According to r²SCAN, MgPt2Hg [P4/mmm] has a V/N of 16.4 Å^3/atom.

According to PBEsol, BaAl [Cmcm, orthorhombic] has a V/N of 35.7 Å^3/atom.

At the HSE06 level, LiAlAs2O7 [C2, monoclinic] shows a V/N of 10.8 Å^3/atom.

According to LDA, KRh2P2 [I4/mmm, tetragonal] has a V/N of 18.7 Å^3/atom. In the lab, it shows a volume of 19.59 Å³/atom (diffraction).

At the r²SCAN level, Sb2O3(TeO3) [P2_1, monoclinic] shows a V/N of 16.3 Å^3/atom.

According to r²SCAN, CuSb2 [Pa-3, cubic] has a V/N of 22.3 Å^3/atom.

At the r²SCAN level, VW2B4 [Immm, orthorhombic] shows a V/N of 9.3 Å^3/atom.

At the r2SCAN+rVV10 level, Na6P2O5S3 [P1] shows a V/N of 16.2 Å^3/atom.

According to PBEsol, Sc5Zr3In4N4 [P3m1, trigonal] has a V/N of 16.9 Å^3/atom.

At the optB86b-vdW level, NaSrSCl [P4/mmm, tetragonal] shows a V/N of 25.4 Å^3/atom.

At the r2SCAN+rVV10 level, KAgTe [Pnma] shows a V/N of 28.4 Å^3/atom.

According to r2SCAN+rVV10, NaPbBi [Cmmm, orthorhombic] has a V/N of 28.8 Å^3/atom.

According to r2SCAN+rVV10, NaScIn2Cl6 [Fm-3m] has a V/N of 26.5 Å^3/atom.

According to r²SCAN, TlCuTe [P2_13, cubic] has a V/N of 27.8 Å^3/atom.

According to r²SCAN, Al7Si [Fm-3m, cubic] has a V/N of 15.6 Å^3/atom.

According to optB86b-vdW, SnO (tin monoxide) [C2/c, monoclinic] has a V/N of 21.2 Å^3/atom. Measurements on SnO (P4/nmm) find a volume of 17.46 Å³/atom (diffraction).

According to r2SCAN+rVV10, NaAlI4 (sodium tetraiodoaluminate) [I4_1/a, tetragonal] has a V/N of 41.7 Å^3/atom. Experimentally, NaAlI4 (Pnma) has a volume of 41.29 Å³/atom (diffraction).

According to PBEsol, Sc3Ru [I-42m] has a V/N of 20.1 Å^3/atom.

At the r²SCAN level, NaTcSiO6 [F-43m] shows a V/N of 10.5 Å^3/atom.

At the r²SCAN level, CsTl(NO3)2 [R3m, rhombohedral] shows a V/N of 18.7 Å^3/atom.

At the r²SCAN level, Li6MgBr6Cl2 [Fm-3m] shows a V/N of 21.0 Å^3/atom.

According to HSE06, Rb3Cu3Sb2 [R-3m, rhombohedral] (no spin) has a V/N of 32.2 Å^3/atom.

According to HSE06, zinc blende gallium nitride [F-43m, cubic] has a V/N of 11.4 Å^3/atom. As measured, GaN (P63mc) has a volume of 11.52 Å³/atom (diffraction).

According to r2SCAN+rVV10, CuMgBO3 [P21/m] has a V/N of 9.7 Å^3/atom.

According to r²SCAN, Sc3PbN [Pm-3m] has a V/N of 17.9 Å^3/atom.

According to r²SCAN, HgSCN [Pnnm, orthorhombic] has a V/N of 22.4 Å^3/atom.

At the r2SCAN+D4 level, RhOCl [Pmmn, orthorhombic] shows a V/N of 16.2 Å^3/atom.

According to r²SCAN, CsRbPb2F6 [R3, rhombohedral] has a V/N of 21.4 Å^3/atom.

According to r2SCAN+rVV10, TlGeI2Cl [Pm] has a V/N of 36.9 Å^3/atom.

According to rev-vdW-DF2, MgC2 (magnesium acetylide) [P4_2/mnm, tetragonal] has a V/N of 12.8 Å^3/atom.

According to PBEsol, Y2RhH2 [I4/mmm, tetragonal] has a V/N of 14.6 Å^3/atom.

At the r2SCAN+D4 level, WMoSeS3 [P3m1, trigonal] shows a V/N of 20.5 Å^3/atom.